Computed values

LDA run on CrSnTe3, free-standing 2D crystal finished: ionization energy = 5.16 eV
GGA-PBE run on In2Pb [#225] (remark: doubtful) finished: density of electronic states g(E) within roughly 0.2 eV on either side of the Fermi level = 0.308 states/eV per atom
GGA-PBE run on CoZrP2 [#129] finished: mass density = 6.111 g/cc, mean nearest-neighbor separation = 2.440 Å, cell length a = 3.596 Å, c = 8.913 Å, mean distance between the cobalt site and the 8 closest atoms = 2.391 Å
vdW-DF-cx run on ZrMo3Te8 [Pm], at 0.5 GPa finished: density of electronic states g(E) within roughly 0.4 eV on either side of the Fermi level = 0.521 states/eV per atom
GFN1-xTB (tight binding) run on In5PAs4 [I-4], +2% biaxial strain in the (001) plane, other dimensions held finished: E_strain = 7.744 meV per atom, average in-plane stress (tensile positive) = 2.130 GPa
LDA run on CdSnSb2 [R3m], +0.75% uniaxial strain along [1-100] finished: density of electronic states g(E) within roughly 0.2 eV on either side of the Fermi level = 0.212 states/eV per atom, Fermi velocity averaged over the Fermi surface = 4.720 10⁵ m/s, E_strain = 0.243 meV per atom, uniaxial stress (+ tensile, − compressive) = 0.287 GPa
GGA-PBE run on LaPt [#63] finished: density of electronic states g(E) within roughly 0.2 eV on either side of the Fermi level = 0.752 states/eV per atom, Fermi velocity averaged over the Fermi surface = 5.341 10⁵ m/s
PBE+D3(BJ) run on MoPF [#187] finished: calculated band gap = 0.00 eV
HSE06@PBE run on AlB3N4 [Pmm2], at 6 GPa finished: calculated Eg (direct) = 4.351 eV
LDA run on ReSTe [#160] finished: lowest zone-center optical phonon frequency (negative if imaginary) = 106.3 cm-1
BLYP run on Ga4NPAs2 [#82], under biaxial strain of +1% in the (001) plane finished: E_strain = 1.615 meV per atom, average in-plane stress (tensile positive) = 1.175 GPa
r²SCAN run on AuCd [#194] finished: density of electronic states g(E) within roughly 0.2 eV on either side of the Fermi level = 0.250 states/eV per atom, Fermi velocity averaged over the Fermi surface = 11.82 10⁵ m/s
EAM (force field) run on TiWNi3Al3 [#160] finished: lowest zone-center optical phonon frequency (negative if imaginary) = 59.48 cm-1
optB88-vdW run on Co4NiSi10 [#12] finished: ΔEf = -0.37 eV per atom
GFN1-xTB (tight binding) run on W3MoS8 [Imm2], +1.5% biaxial strain in the (010) plane finished: hole effective mass (harmonic mean over directions) = 0.782 m_e, E_strain = 5.290 meV per atom, average in-plane stress (tensile positive) = 3.206 GPa
EAM (force field) run on Co3Pd2Ni3 [#6] finished: incompressibility = 160 GPa
GGA-PBEsol run on GaAl2N3 [#8], under biaxial strain of +1.5% in the (010) plane finished: volume per atom = 11.0 Å^3/atom
PET-OMat-S (machine-learned potential) run on Zr3In2Ga3 [P-6m2] (remark: without LO-TO splitting) finished: highest-frequency Γ mode without LO–TO splitting = 219 cm-1
r²SCAN run on SiGa [#225] finished: density of electronic states g(E) within roughly 0.2 eV on either side of the Fermi level = 0.398 states/eV per atom, Fermi velocity averaged over the Fermi surface = 14.15 10⁵ m/s, energy per atom referenced to the I-4m2 structure = 19.86 meV per atom
GFN1-xTB (tight binding) run on zinc-blende SiGe [F-43m], +1% uniaxial strain along [111] finished: lowest zone-center optical phonon frequency (negative if imaginary) = 324.9 cm-1
GGA-PBE run on FeCoNi2 [#25] (remark: doubtful: it includes the strain energy of another functional's geometry) finished: ΔEf = -0.05 eV per atom
GGA-PBE run on Lu2ZrN2S2 [#187], fixed Y2ZrN2S2 cell finished: effective mass of electrons = 0.57 m_e
SevenNet-0 (machine-learned potential) run on Eu3FeO [Pm-3m] (remark: without LO-TO splitting) finished: highest-frequency Γ mode without LO–TO splitting = 127 cm-1
MACE-MPA-0 (machine-learned potential) run on NiSi [#65] finished: volume per atom = 11.1 Å^3/atom; vs lab value: NiSi (Pnma): volume = 12.15 Å³/atom (diffraction)
r²SCAN run on Ir11Ni [#187] finished: density of electronic states g(E) within roughly 0.4 eV on either side of the Fermi level = 1.251 states/eV per atom
GGA-PBEsol run on ZrTa2 [#139], [001] axis strained uniaxially by +1.5% finished: average lateral strain = -0.541 %
r²SCAN run on ordered Sn0.25Ge0.375Si0.375 [#8] finished: volume per atom = 24.5 Å^3/atom
GGA-PBEsol run on CaC2-type BaO2, [110] axis strained uniaxially by +1.5% finished: cell length a = 3.826 Å, c = 6.803 Å, mass density = 5.647 g/cc, mean nearest-neighbor separation = 1.875 Å, shortest center-to-vertex distance in the Ba coordination polyhedron = 2.660 Å, maximum distance from Ba to its first-shell neighbors = 2.829 Å; vs lab value: unstrained BaO2 (I4/mmm): a = 3.811, c = 6.822 Å (diffraction); unstrained BaO2 (tetragonal, I4/mmm): density = 5.43 g/cm³
GGA-PBE run on WVO4 [#65], [100] axis strained uniaxially by -2.4% finished: volume per atom = 10.7 Å^3/atom
GGA-PBEsol run on Sc2AlInN4 [Pmm2] (remark: without LO-TO splitting) finished: highest-frequency Γ mode without LO–TO splitting = 659 cm-1
r²SCAN run on Pd4AuAgSn4 [#6], sheared by +4.5% between the [100] and [010] axes finished: density of electronic states g(E) within roughly 0.2 eV on either side of the Fermi level = 0.327 states/eV per atom, E_strain = 2.235 meV per atom, shear stress τ = 0.891 GPa
GGA-PBE run on ordered MgS0.5Se0.5 [#156] finished: calculated Eg (direct) = 2.665 eV